Simulation summary

When gurimite (barium orthovanadate) (uniaxial [1-100] strain of +0.75%) is calculated with PET-OMAD-S (machine-learned potential), the cell volume per atom is 15.6 Å³ per atom. Measurements on unstrained Ba3V2O8 (R-3m) find a volume of 15.88 Å³/atom (diffraction). We ran GGA-PBEsol on Ta7Ir intermetallic (I4/mmm) and found that its cell volume per atom is 17.0 Å³ per atom. When ordered LuSc0.5In0.5N2 (P4/mmm) is calculated with PET-MAD-S 1.6 (machine-learned potential), the cell volume per atom is 12.6 Å³ per atom. We ran GGA-PBEsol on Ca2RhNiZn intermetallic (Imm2) (9 GPa) and found that its electronic DOS in a window of about ±0.2 eV centered on the Fermi energy is 0.406 states/eV per atom.